Calculations on Pd4GeSi3 [Pm] with r²SCAN+rVV10 (remark: doubtful: it includes the strain energy of another functional's geometry) yield a heat of formation of -0.49 eV atom⁻¹. Calculations on AlGaAsSb [P3m1] (+1% biaxial strain in the (0001) plane) with PBE+D3(BJ) yield a strain energy Es of 2.118 meV/atom and a ⟨σ∥⟩ (tension positive) of 1.353 GPa. Calculations on PdTiSi₂ [Pmn2₁] (-1% uniaxial strain along [001]) with DFT-PBEsol yield a longest Si bond length in the first coordination shell of 3.231 Å and an average transverse strain of 0.325 %. Calculations on Mg₂Co [P-3m1] with PET-OMat-S (machine-learned potential) (remark: without LO-TO splitting) yield a maximum zone-center phonon frequency (no LO-TO splitting) of 260 cm-1. With DFT-r2SCAN, we obtain for a 2D sheet of GeSSe (+2% biaxial strain in its plane) (remark: doubtful) an electron affinity χ of 6.05 eV. With LDA (VWN), we obtain for Ni₂PtFe [P2/m] a magnetization M of 1.11 μ_B/atom. With PET-OMat-S (machine-learned potential), we obtain for W₃CrCN₃ [P3m1] an arithmetic mean of the Voigt and Reuss shear moduli of 172.4 GPa, an E_Hill of 442.6 GPa, an elastic constant C11 of 604.5 GPa, an elastic constant C12 of 195.6 GPa, an elastic constant C13 of 190.0 GPa and an elastic constant C33 of 714.3 GPa. Calculations on rock-salt YAs [Fm-3m] with DFT-r2SCAN yield a V/N of 24.7 Å³ per atom. Measurements on YAs (Fm-3m) find a volume of 24.21 Å³/atom (diffraction). Calculations on B1 InSb (-1% uniaxial strain along [111]) with DFT-PBEsol (remark: without LO-TO splitting) yield a maximum zone-center phonon frequency (no LO-TO splitting) of 111 cm-1. Experimentally, unstrained InSb (F-43m) has a highest zone-centre phonon of 184.8 cm⁻¹. Calculations on In₃SbBi₂ [P3m1] with DFT-PBEsol yield a calculated bandgap of 0.00 eV. Calculations on Sc₃BN₄ [Pm] (at 3 GPa) with optB86b-vdW yield a hole conductivity effective mass (directional harmonic mean) of 0.975 m_e. Calculations on Sn₃Si₃C₄Ge₂ [P3m1] (-0.5% uniaxial strain along [1-100]) with vdW-DF-cx yield a density of states N(E) averaged over approximately EF ± 0.4 eV of 0.148 states/eV per atom. Calculations on ZnTe [R3m] with WC yield a heat of formation of -0.25 eV atom⁻¹. When ZnTe (zincblende, F-43m) is measured, the formation enthalpy is -120.5 kJ/mol (298 K). With AM05, we obtain for Cr2SbTe [P-6m2] (+1.2% biaxial strain in the (0001) plane) a density of states N(E) averaged over approximately EF ± 0.2 eV of 0.604 states/eV per atom, a Fermi velocity averaged over the Fermi surface of 4.115 10⁵ m/s, a spin polarization ratio near the Fermi energy of 30.01 %, a highest spin magnetic moment among all atomic sites of 2.870 μB, a strain energy Es of 2.781 meV/atom and a ⟨σ∥⟩ (tension positive) of 1.835 GPa. With DFT-PBEsol, we obtain for Ga₃P₂As [P3m1] (on the lattice of In3P2As) an elastic constant C44 of 31.80 GPa, a Poisson's ratio (Hill) of -0.015, a vL (polycrystal) of 4.242 km/s, an aggregate shear-wave velocity VS of 3.021 km/s and a ΘD (elastic) of 327.5 K. Calculations on TiO₂ [P4₂/mnm] (on the lattice of GeO2) with GW (G0W0@PBE) yield a calculated bandgap of 3.37 eV. When unstrained TiO2 (rutile, P42/mnm) is measured, the band gap is 3.0 eV.